Computed values

AlMn2Si [I4/mmm], nonmagnetic calculation
functional: r²SCAN
volume: 11 Å3/atom

Bi2FeNb6 [P-62m]
functional: PBEsol
volume: 18 Å3/atom

bismuth nickelate [R-3c]
functional: r²SCAN
volume: 11 Å3/atom

As3BIn2 [I4/mmm]
functional: r²SCAN
volume: 20 Å3/atom

MgPb2ZnS4 [I-4], at 3 GPa
functional: PET-OMAD-S (machine-learned potential)
volume: 22 Å3/atom

HfMo2N4V [R3m]
functional: PBEsol
volume: 10 Å3/atom

BaPd2Sb2Zr [P-3m1], ε_biax = -3% in the (0001) plane
functional: PBEsol
volume: 23 Å3/atom

GeTaW2 [Ama2]
functional: N12
volume: 16 Å3/atom

Zn2InSb2 [I4/mmm], -1.2% biaxial strain in the (110) plane
functional: r2SCAN+SOC
volume: 25 Å3/atom

C4H5F3O3 [P-1], at 4.5 gigapascals
functional: HSE06+D3
volume: 8 Å3/atom
experiment: C4H5F3O3 (P-1) at ambient pressure: volume = 9.98 Å³/atom (100 K, diffraction)

PdPtSi4V6 [Pm]
functional: PET-OMat-S (machine-learned potential)
volume: 14 Å3/atom

chalcopyrite magnesium germanium arsenide, at 0.5 gigapascals
functional: B1WC
volume: 24 Å3/atom

As2AuCuSr4 [P4/mmm], 100% unlike-species pairs, P4/mmm ordering
functional: SevenNet-l3i5 (machine-learned potential)
volume: 28 Å3/atom

B2 calcium telluride, at 1 gigapascals
functional: r2SCAN50
volume: 29 Å3/atom
experiment: CaTe (Fm-3m) at ambient pressure: volume = 31.93 Å³/atom (diffraction)

AuBa4Li3Pd4Zn4 [R3m]
functional: HSE06
volume: 25 Å3/atom

LaSnSbO6 [P-31m]
functional: TM
volume: 15 Å3/atom

CrTa7 [R-3m]
functional: SevenNet-l3i5 (machine-learned potential)
volume: 18 Å3/atom

Mg2SnZnO4 [P2/m], at 8 GPa
functional: TM
volume: 11 Å3/atom

O12Se3W [C2], [001] axis strained uniaxially by -1%
functional: PBEsol
volume: 10 Å3/atom

ordered Ti0.75Hf0.25C [Cmmm], ε_biax = -2% in the (001) plane
functional: GFN1-xTB (tight binding)
volume: 10 Å3/atom

Zr3ReAl3Si2 [P-62m]
functional: BLYP
volume: 18 Å3/atom

Co4Fe3Pd [Pm], ε_biax = +1.5% in the (001) plane
functional: PET-OMat-S (machine-learned potential)
volume: 12 Å3/atom

AgPd2Zn [Fm-3m], started as Fm-3m
functional: optB88-vdW
volume: 16 Å3/atom

C34H16 [P2_1/c]
functional: HSE06+D3
volume: 9 Å3/atom
experiment: volume = 9.23 Å³/atom (100 K, diffraction)